Computed values

SnMg2S2Te in P3m1, #156 was studied in r²SCAN, where its computed energy band gap equals 0.7 eV.
Within PBEsol, InCuTe2 in I-42d, #122 ((001)-plane biaxial strain: -1%) is found to have a volume of 29 Å^3/atom. When unstrained InCuTe2 (I-42d) is measured, the volume is 29.33 Å³/atom (diffraction).
Within PBEsol+DMFT, Ta3Ru3AgAl in Pmm2 is found to have a highest long-lived on-site d-electron moment in the paramagnetic (PM) phase of 0.141 μ_B, a max. instantaneous d moment of 1.561 μ_B and a quasiparticle mass enhancement 1/Z of 1.123.
Al3Cu7Ru2 in I-4m2, #119 ((001)-plane biaxial strain: +3%) was studied in PBEsol, where its density of states within about 0.4 eV of the Fermi energy equals 0.447 states/eV per atom, its maximum site-projected spin moment equals 0.000 μ_B, its strain energy per atom equals 3.284 meV per atom and its mean in-plane stress σ_∥ (positive = tensile) equals 1.315 GPa.
Sn2Ge2SeTe3 in Pm, #6 (-1.6% [010] uniaxial strain) was studied in r2SCAN+rVV10, where its first-shell Ge bond distance (max.) equals 2.777 Å and its mean ε_trans equals 0.703 %.
Within r²SCAN, InScTe2 in P-3m1, #164 is found to have a lattice constant a of 4.218 Å, a c of 8.184 Å, a calculated density of 5.465 g/cc and a mean NN distance of 3.074 Å.
LaB4C4 in P-6m2, #187 ((0001)-plane biaxial strain: -1.2%) was studied in HSE06, where its computed energy band gap equals 0.0 eV.
Within PBEsol, Fe2Na2OSe2 in I4/mmm, #139 (moments alternating up-down-up-down) is found to have a density of states within about 0.4 eV of the Fermi energy of 0.585 states/eV per atom, a maximum site-projected spin moment of 3.236 μ_B and an energy relative to the FM-initialized state of -14.42 meV per Fe atom. Measurements on Fe2Na2OSe2 (I4/mmm) find an ordered moment of 3 μB (powder, for Fe, 57Fe Mössbauer hyperfine field extrapolated to 0 K).